* Zr32N43 (space group C2/m): DFT (r2SCAN) calculated E_g 0.00 eV
* Al4 Ca1 O7 (space group Cmcm): DD-r2SCANH excess of the smallest direct bandgap over the fundamental bandgap at the DD-r2SCANH level 0.00 eV
* Cu1 Mg2 (space group Fddd), (011)-oriented surface: DFT (r2SCAN) surface energy σ 1.03 J m⁻²
* BaLuYSn2Se (space group Amm2): r2SCAN+rVV10 total magnetic moment per atom 0.00 Bohr magnetons per atom
* Cl1 Ga2 H1 P2 (space group P21/m): hybrid DFT (HSE06) calculated E_g 2.34 eV
* N4 Si2 W1 (space group P63/mmc): DFT (r2SCAN) D_calc 6.71 g/cc, energy relative to competing phases -74 meV per atom, cohesive energy E_c 6.32 eV atom⁻¹
* Mo3Co2Au3 (space group P2/m): DFT (r2SCAN) D_calc 13.65 g/cc, energy relative to competing phases 166 meV per atom, cohesive energy E_c 4.41 eV atom⁻¹, N(E_F) 0.72 per eV per atom
* Al1 Co2 Zr1 (space group Fm-3m), (221)-oriented surface: DFT (r2SCAN) work function Φ 3.58 eV
* Be1 C1 N1 Re1 (space group P63mc): DFT (r2SCAN) calculated E_g 0.99 eV
* monoclinic fergusonite LuNbO4: hybrid DFT (HSE06) calculated E_g 5.23 eV
* K1 O5 Sr2 V1 (space group I4/mcm): DFT-PBEsol bulk modulus K 65 GPa
* ZnMoTeO6 (space group P21212): hybrid DFT (HSE06) total magnetic moment per atom 0.00 Bohr magnetons per atom
* Se2 Si1 (space group P-3m1): optB86b-vdW heat of formation -0.33 eV atom⁻¹ [measured: Se2 Si1 (Ibam): formation enthalpy -180 kJ/mol (298 K, thermochemical tables)]
* La1 Si1 (space group I41/amd): revTPSS heat of formation -0.78 eV atom⁻¹ [measured: La1 Si1 (Pnma): formation enthalpy -130 kJ/mol (298 K)]
* Ni1 Te14 Zr7 (space group P-3): DFT (r2SCAN) modulus of elasticity in shear 23 GPa, elastic modulus 55 GPa
* Hf2Ta2C3 (space group C2/m), dilute Cu solute: DFT (r2SCAN) E_sol(Cu) 2.95 eV, Cu dissolution enthalpy under solute-saturated conditions 2.95 eV, misfit volume of Cu -0.7 Å3, heat of solution at saturation minus that from the element 0.00 eV
* BeGa2GeAs4 (space group I-4): r2SCAN+rVV10 heat of formation -0.34 eV atom⁻¹
* Ac2 N1 Te1 (space group P4/nmm): DFT (r2SCAN) volume per atom 29.6 Å³ per atom
* LaVO4 (space group I41/a): r2SCAN+U total magnetic moment per atom 0.00 Bohr magnetons per atom
* Be1 N2 Ti1 (space group P3m1): DFT (r2SCAN) total magnetic moment per atom 0.00 Bohr magnetons per atom
* Mg11ZnP4N4 (space group P1): hybrid DFT (HSE06) calculated E_g 2.23 eV
* Ce1 La2 N4 Th1 (space group P2/m): DFT (r2SCAN) heat of formation -1.67 eV atom⁻¹
* Ba1 O5 Si2 (space group P3121): DFT (r2SCAN) total magnetic moment per atom 0.00 Bohr magnetons per atom
* CH (space group P-3m1): r2SCAN+D4 bulk modulus K 80 GPa
* Ca3Cd2O4(OH)F (space group R-3m), (0001) surface: HSE06, as a correction to r2SCAN+rVV10 HSE06-calculated ionization energy (IE) 7.70 eV, hybrid-functional (HSE06) electron affinity at the most stable facet 3.78 eV
* La2 O9 Ti3 (space group P-3c1), (01-11)-oriented surface: DFT (r2SCAN) surface energy σ 1.18 J m⁻²
* Mg1 O2 Se2 Y2 (space group R-3m), (01-15)-oriented surface: r2SCAN+rVV10 E_vac − E_VBM 5.24 eV
* F12 Ga1 Rb3 Zn4 (space group I4mm): r2SCAN+rVV10 heat of formation -2.69 eV atom⁻¹
* Li5 Sb1 Te1 (space group P4/mmm): hybrid DFT (HSE06) calculated E_g 1.19 eV
* Ir1 O48 Sb1 Si22 (space group C2/m): r2SCAN0 D_calc 4.96 g/cc, energy relative to competing phases 166 meV per atom
* InAl3P4 (space group Pmn21), Si on P's site: the study of a defect (r2SCAN, against HSE06's band edges) ΔH_f of the defect at E_F = E_VBM + E_g/2 in its most favorable growth limit 1.47 eV
* NdBi15SbOSe10 (space group Pm): r2SCAN+rVV10 volume per atom 30.5 Å³ per atom